First-principles data

TaNb4C5 (space group R-3m, #166) / PET-OMat-S (machine-learned potential) (remark: without LO-TO splitting) / highest Γ-point phonon frequency 629 cm^-1
ZrPtS4 (space group P2/m, #10) / r2SCAN+D3(BJ)-ATM / atomic volume 21 Å3/atom
edgarbaileyite (Hg6Si2O7), -0.5% axial strain in the [010] direction / DFT-PBEsol / unit cell dimension a 11.79 angstrom / unit cell dimension b 7.580 angstrom / lattice constant c 6.064 angstrom / crystal density 9.021 g/cm3 / average nearest-neighbor distance ⟨dNN⟩ 1.838 angstrom / minimum distance from Si to its nearest neighbors 1.624 angstrom; vs experimental value: Hg6Si2O7 (C2/m): a = 11.725, b = 7.698, c = 5.967 Å (Guinier X-ray powder diffraction, on the paper's own axes); unstrained Hg6Si2O7 (edgarbaileyite, C2/m): density = 9.11 g/cm³ (calculated from cell data, X-ray cell)
cubic SrTiO3, +4.5% equibiaxial strain in (001) / DFT-PBE / strain-induced change in total energy 46.34 meV atom⁻¹ / mean in-plane stress σ∥ (positive = tensile) 12.62 GPa
TaW2MoSe8 (space group Pmm2), +2% biaxial strain in the (010) plane / PBE+D3(BJ) / maximum first-shell bond length around molybdenum 2.557 angstrom / (010) out-of-plane strain -0.678 %
PdCrO2 (space group C2/m, #12), +3% axial strain in the [010] direction / DFT-PBE / unit cell dimension a 4.959 angstrom / unit cell dimension b 3.066 angstrom / lattice constant c 6.278 angstrom / crystal density 6.844 g/cm3 / average nearest-neighbor distance ⟨dNN⟩ 1.988 angstrom / minimum distance from Cr to its nearest neighbors 1.976 angstrom
ZnBi2SiO6 (space group R3, #146) / DFT-PBEsol / crystal density 8.825 g/cm3 / average nearest-neighbor distance ⟨dNN⟩ 1.935 angstrom / unit cell dimension a 5.445 angstrom / lattice constant c 13.35 angstrom / avg. NN distance at the Si site (6 neighbors) 1.815 angstrom
SnS (space group Pnma, #62), -3% equibiaxial strain in (100) / DFT-PBEsol / maximum first-shell bond length around sulfur 2.680 angstrom / (100) out-of-plane strain 2.127 %